First-principles data

Ti$_3$CN$_2$ (C2/c) | DFT (r2SCAN) | average volume per atom: 9.7 Å^3/atom
aluminum monophosphide (P6$_3$/mmc) | DFT-LDA | average volume per atom: 23.9 Å^3/atom
10H-ZnS (P63mc), -3% uniaxial strain along [1-100] | Stillinger-Weber (force field) | average volume per atom: 19.7 Å^3/atom [measured: unstrained ZnS (10-layer polytype, P63mc): volume 19.76 Å³/atom (diffraction)]
alpha-Al2O3 (R-3c) | RPBE | average volume per atom: 8.9 Å^3/atom [measured: volume 8.50 Å³/atom (diffraction)]
NbSn$_2$WS$_8$ (P3m1) | PBE+D3(BJ) | average volume per atom: 19.9 Å^3/atom
C40 tantalum disilicide (P6$_4$22) | PET-OMAD-S (machine-learned potential) | average volume per atom: 14.3 Å^3/atom [measured: volume 14.47 Å³/atom (diffraction)]
WNbCO (P3m1) | PET-OMAD-S (machine-learned potential) | average volume per atom: 12.5 Å^3/atom
SnMgO$_2$ (Imma) | SevenNet-l3i5+D3(BJ) (machine-learned potential) | average volume per atom: 16.7 Å^3/atom
SnFe$_4$Nb$_5$Hf$_4$ (I4/mcm) | DFT (PBE) | average volume per atom: 17.4 Å^3/atom
silicon(IV) oxide (Ima2) | DFT (PBEsol) | average volume per atom: 18.2 Å^3/atom [measured: SiO2 (P3121): volume 12.62 Å³/atom (diffraction)]
Pd$_3$Rh$_3$V$_2$ (P6$_3$/mmc) | DFT (PBE) | average volume per atom: 14.2 Å^3/atom
GaIn$_5$N$_6$ (Pmm2), biaxial ε$_∥$ = +4.5%, (001) plane | GFN1-xTB (tight binding) | average volume per atom: 17.1 Å^3/atom